Computed values

SrB2O4 (Cccm) (fixed CaB2O4 cell) was studied in hybrid DFT (HSE06), where its photon energy at which the absorption coefficient reaches 10 μm⁻¹ equals 10.74 eV, its reflectance (589 nm) equals 6.189 %, its index of refraction at 589 nm equals 1.662, its k at 589 nm equals 0.000, its index of refraction at 193 nm equals 1.767 and its k at 193 nm equals 0.000. Experiment gives unstrained SrB2O4 (Pbcn) a refractive index of 1.65 (powder, at 589 nm, middle principal value, grain immersion).
LaNiO2 (R-3m) was studied in PBEsol+SOC, where its largest local spin magnetic moment μ_spin equals 0.821 Bohr magnetons and its maximum absolute local orbital moment equals 0.183 Bohr magnetons.
Ni2CoAgIn2 (Amm2) (fixed Ni2AuAgIn2 cell) was studied in DFT (r2SCAN) (remark: doubtful), where its mean density of states in a window of roughly ±0.2 eV centred on EF equals 0.809 states/eV per atom and its spin polarisation of the electronic states near the Fermi level equals -44.61 %.
Within hybrid DFT (HSE06), ScSbS (P4/nmm) (+3% [001] uniaxial strain) is found to have a calculated band gap of 0.00 eV.
Within DFT (PBEsol), Sn5S2SeTe2 (R-3m) (-0.8% biaxial strain in the (0001) plane) is found to have a strain energy per atom of 0.852 meV/atom and a ⟨σ∥⟩ (tension positive) of -0.610 GPa.
HfPd2In (P4/mmm) (-1.5% [100] uniaxial strain) was studied in DFT-LDA, where its mean density of states in a window of roughly ±0.2 eV centred on EF equals 0.499 states/eV per atom, its average vF equals 4.193 10⁵ m/s, its strain energy per atom equals 1.098 meV/atom and its axial stress under uniaxial loading (tensile positive) equals -1.134 GPa.
Within MS1, HfTaNb (P3m1) is found to have a volume of 18.9 A^3/atom.
Within PET-MAD-S 1.6 (machine-learned potential), PdNiGe2 (P21/m) (-1.2% [001] uniaxial strain) is found to have a strain energy per atom of 0.769 meV/atom and an axial stress under uniaxial loading (tensile positive) of -1.319 GPa.
SnC (P63mc) (+1.6% [11-20] uniaxial strain) was studied in DFT-LDA, where its electron band mass equals 0.10 m0.
Within SevenNet-l3i5+D3(BJ) (machine-learned potential), BiSb7O12 (P1) is found to have an enthalpy of formation of -1.34 eV per atom.
Within rVV10, TaPt3Se8 (C2/m) is found to have a mean density of states in a window of roughly ±0.4 eV centred on EF of 0.346 states/eV per atom.
Within HSE06+D3(BJ), C6H20Cl2N2O10 (C2/c) (at 1.5 GPa) is found to have a calculated minimum vertical band gap of 7.853 eV.
Hf8Co4As3P (Cm) was studied in DFT (PBEsol), where its enthalpy of formation equals -0.84 eV per atom.
Within N12, C9H4Cl3IO (P-1) (at 1.5 GPa) is found to have a harmonic average of the effective mass of holes over crystal directions of 2.465 m0.
GaSbO4 (C2/m) was studied in DFT (r2SCAN), where its volume equals 12.4 A^3/atom.
Sr2SiO4 (I4/mmm) was studied in DFT (r2SCAN), where its elastic modulus C13 equals 90.32 GPa, its elastic modulus C33 equals 254.6 GPa, its elastic modulus C44 equals 75.17 GPa, its νH equals 0.248, its longitudinal acoustic velocity (polycrystalline average) equals 6.966 km s⁻¹ and its aggregate shear-wave velocity VS equals 4.030 km s⁻¹.